U2Os2C in P4/mmm (no spin) was studied in r²SCAN, where its volume per atom equals 17 Å³/atom.
rhombohedral Cd2VCl6 in R-3 was studied in PBE, where its largest atomic magnetic moment equals 2.35 Bohr magnetons, its magnetic polarization J equals 0.00 T and its energy of the lowest non-ferromagnetic order relative to the ferromagnetic state equals -16 meV per magnetic atom.
SrAuIn3 in I4mm was studied in r²SCAN, where its ΔHf equals -0.6 eV per atom.
Within r2SCAN+rVV10, rhombohedral Pb2MnI6 in R-3m is found to have a volume per atom of 39 Å³/atom.
Within r2SCAN0, Cs2CaMgF6 in R-3m is found to have a magnetic moment per atom of 0.0 μB per atom.
TiNbW2O8 in Cm was studied in PBEsol, where its magnetic moment per atom equals 0.0 μB per atom.
Within PBE, Rh2MnSi in Fm-3m is found to have a largest atomic magnetic moment of 3.61 Bohr magnetons, a magnetic polarization J of 1.02 T, a modulus of the electron spin polarization P(EF) of 22 % and an energy of the lowest non-ferromagnetic order relative to the ferromagnetic state of 61 meV per magnetic atom.
orthorhombic Ti3SnB4 in Pmmm (no spin) was studied in r²SCAN, where its volume per atom equals 12 Å³/atom.
Within PBE, CoP2O6 in I4122 is found to have a largest atomic magnetic moment of 2.44 Bohr magnetons, a magnetic polarization J of 0.00 T and an energy of the lowest non-ferromagnetic order relative to the ferromagnetic state of -2.7 meV per magnetic atom.
Within r²SCAN, Ag2Se in Cmcm is found to have a volume per atom of 23 Å³/atom. As measured, Ag2Se (P212121) has a volume of 19.80 Å³/atom (diffraction).
monoclinic Nd2FeOs3B4 in C2 (no spin) was studied in PBE, where its volume per atom equals 15 Å³/atom.
orthorhombic BeAl2S4 in Pnma was studied in r2SCANh, where its volume per atom equals 19 Å³/atom.
Within r2SCAN+U, monoclinic CoSeO3·H2O in P21 is found to have a magnetic moment per atom of 0.0 μB per atom.
Within PBE, tetragonal TbRu2Si2 in I4/mmm (remark: 4f moments left out) is found to have a magnetic moment per atom of 0.0 μB per atom.
Within r²SCAN, AcGe in Cmcm is found to have a calculated band-gap energy of 0.0 eV.
Within PBE, VOs2 in I4/mmm is found to have a density of 16.76 g cm⁻³, an energy above the convex hull of competing phases of 145 meV/atom, a cohesive energy of the solid of 7.43 eV per atom and an electronic DOS g(EF) of 1.01 per eV per atom.
tetragonal PrSF in P4/nmm was studied in r²SCAN, where its density equals 5.76 g cm⁻³ and its energy above the convex hull of competing phases equals -57 meV/atom. Experimentally, it has a density of 5.68 g/cm³ (tetragonal PbFCl type, 298 K, directly measured, not X-ray).
tetragonal Ni2B in I4/mcm was studied in PBE, where its modulus of elasticity in shear equals 101.3 GPa and its Young's modulus equals 268 GPa.
Within PBE, rhombohedral Bi2FeAlO6 in R3 is found to have a magnetic moment per atom of 0.0 μB per atom.
Within PBEsol, Eu2MoO6 in I-42m is found to have a f-electron excitation energy to the unoccupied bands in the Hubbard-I approximation of 8.1 eV.
Ti2W3Si3 in P63/mcm was studied in r²SCAN, where its density equals 10.64 g cm⁻³, its energy above the convex hull of competing phases equals 60 meV/atom, its cohesive energy of the solid equals 6.35 eV per atom and its electronic DOS g(EF) equals 0.25 per eV per atom.
Within r²SCAN, ZnSiO3 in Cmme is found to have a ΔHf of -2.4 eV per atom. Experiment gives ZnSiO3 (phase not stated) a formation enthalpy of -1263 kJ/mol (298 K).
orthorhombic Sc3Co4Si4 in Immm (no spin) was studied in r²SCAN, where its modulus of elasticity in shear equals 97 GPa and its Young's modulus equals 242 GPa.
orthorhombic Fe(OH)Cl in Cmc21 was studied in r2SCAN+U+rVV10, where its density equals 3.48 g cm⁻³ and its energy above the convex hull of competing phases equals 47 meV/atom.